Calculated properties

According to MACE-MPA-0+D3(BJ) (machine-learned potential), In₂AlGaAsSb₃ (#25) (1 + 1 superlattice) has a G_VRH of 21.35 GPa, an E_Hill of 56.42 GPa, a highest Gamma-point phonon wavenumber of the calculated cell of 305.0 cm-1, a Hill-averaged Poisson ratio of 0.321, an empirically estimated Vickers hardness of 3.225 GPa and a longitudinal wave velocity of the polycrystalline aggregate of 3.902 km/s.

According to EAM (force field), FeCoPt₃PdNi₂ (#25) (1 + 1 superlattice) has a G_VRH of 59.04 GPa, an E_Hill of 161.9 GPa and a highest Gamma-point phonon wavenumber of the calculated cell of 252.8 cm-1.

At the MACE-MPA-0 (machine-learned potential) level, MnFeS₂O₈ (#12) (1 + 1 superlattice) shows a G_VRH of 28.96 GPa, an E_Hill of 74.34 GPa, a highest Gamma-point phonon wavenumber of the calculated cell of 1136 cm-1, a Hill-averaged Poisson ratio of 0.283, a longitudinal wave velocity of the polycrystalline aggregate of 5.404 km/s and an aggregate shear-wave velocity VS of 2.971 km/s.

At the MACE-MPA-0 (machine-learned potential) level, AlInGa₂N₂As₂ (#25) (1 + 1 superlattice) (remark: doubtful: it relaxed to a cell whose proportions differ from the given one's by over 8%) shows a G_VRH of 24.32 GPa and an E_Hill of 66.32 GPa.

According to MACE-MPA-0 (machine-learned potential), Ni₂SnBi (#187) (1 + 1 superlattice) has a G_VRH of 42.15 GPa, an E_Hill of 109.2 GPa, a highest Gamma-point phonon wavenumber of the calculated cell of 207.2 cm-1, a Hill-averaged Poisson ratio of 0.295, a longitudinal wave velocity of the polycrystalline aggregate of 3.837 km/s and an aggregate shear-wave velocity VS of 2.069 km/s.

At the PET-OMat-S (machine-learned potential) level, SrPtAl (#187) shows a G_VRH of 14.51 GPa, an E_Hill of 39.97 GPa, a single-crystal elastic constant C11 of 98.51 GPa, a single-crystal elastic constant C12 of 81.70 GPa, a single-crystal elastic constant C13 of 36.39 GPa and a single-crystal elastic constant C33 of 49.08 GPa.

According to DFT (LDA), LiCuClBr (#6) (1 + 1 superlattice) has a G_VRH of 6.69 GPa, an E_Hill of 19.01 GPa, a highest Gamma-point phonon wavenumber of the calculated cell of 409.1 cm-1, a Hill-averaged Poisson ratio of 0.421, a longitudinal wave velocity of the polycrystalline aggregate of 3.604 km/s and an aggregate shear-wave velocity VS of 1.328 km/s.

At the SevenNet-l3i5 (machine-learned potential) level, TiCrNi₂Sb₂ (#160) shows a G_VRH of 46.67 GPa, an E_Hill of 124.6 GPa, a single-crystal elastic constant C11 of 184.7 GPa, a single-crystal elastic constant C12 of 93.62 GPa, a single-crystal elastic constant C13 of 98.91 GPa and a single-crystal elastic constant C33 of 180.4 GPa.

As measured, FeCoNi (alloy, Fm-3m) has a Young's modulus of 174 GPa (isotropic average from single-crystal sound velocities) and a Poisson's ratio of 0.34 (isotropic average from single-crystal sound velocities). As measured, FeCoNi (fcc, Fm-3m) has a shear modulus of 62.1 GPa. At the PET-OMat-S (machine-learned potential) level, FeCoNi (#25) (1 + 1 superlattice) shows a G_VRH of 65.70 GPa, an E_Hill of 167.7 GPa, a Hill-averaged Poisson ratio of 0.276, a longitudinal wave velocity of the polycrystalline aggregate of 4.947 km/s, an aggregate shear-wave velocity VS of 2.751 km/s and a Debye temperature derived from elastic moduli of 409.4 K.

According to PET-OMat-S (machine-learned potential), ErThAu₂ (#51) (1 + 1 superlattice) has a G_VRH of 16.87 GPa, an E_Hill of 47.61 GPa, a Hill-averaged Poisson ratio of 0.411, a longitudinal wave velocity of the polycrystalline aggregate of 2.917 km/s, an aggregate shear-wave velocity VS of 1.134 km/s and a Debye temperature derived from elastic moduli of 130.7 K.

According to SevenNet-0 (machine-learned potential), CoAgCu2 (I4/mmm) (remark: not the ground state; doubtful: it relaxed to a cell whose proportions differ from the given one's by over 8%) has a G_VRH of 18.94 GPa, an E_Hill of 54.14 GPa, a single-crystal elastic constant C11 of 167.9 GPa, a single-crystal elastic constant C12 of 94.52 GPa, a single-crystal elastic constant C13 of 125.7 GPa and a single-crystal elastic constant C33 of 125.9 GPa.

According to EAM (force field), Co2Pt2CuNi (Pmm2) (1 + 1 superlattice) has a G_VRH of 54.32 GPa and an E_Hill of 149.2 GPa.

When CoPt (phase not stated) is measured, the Young's modulus is 196.13 GPa (tempered after quenching, partly ordered). According to EAM (force field), CoPt (#129) (2 + 2 superlattice) has a G_VRH of 66.15 GPa, an E_Hill of 180.2 GPa, a Hill-averaged Poisson ratio of 0.362, a longitudinal wave velocity of the polycrystalline aggregate of 4.331 km/s, an aggregate shear-wave velocity VS of 2.013 km/s and a Debye temperature derived from elastic moduli of 287.6 K.

According to MACE-MPA-0 (machine-learned potential), PdRuCo₈ (#10) (1 + 1 superlattice) has a G_VRH of 101.8 GPa, an E_Hill of 260.2 GPa, a Hill-averaged Poisson ratio of 0.278, a longitudinal wave velocity of the polycrystalline aggregate of 5.884 km/s, an aggregate shear-wave velocity VS of 3.264 km/s and a Debye temperature derived from elastic moduli of 475.5 K.

According to SevenNet-0 (machine-learned potential), Be₈Cu₂MgCd (#115) (1 + 1 superlattice) has a G_VRH of 41.89 GPa, an E_Hill of 112.5 GPa, a Hill-averaged Poisson ratio of 0.343, a longitudinal wave velocity of the polycrystalline aggregate of 6.244 km/s, an aggregate shear-wave velocity VS of 3.052 km/s and a Debye temperature derived from elastic moduli of 468.6 K.

At the PET-OMat-S (machine-learned potential) level, AgCuIn2Se2S2 (P-4) (2 + 2 superlattice) shows a G_VRH of 18.25 GPa, an E_Hill of 49.13 GPa, a Hill-averaged Poisson ratio of 0.346, a longitudinal wave velocity of the polycrystalline aggregate of 3.883 km/s, an aggregate shear-wave velocity VS of 1.885 km/s and a Debye temperature derived from elastic moduli of 215.2 K.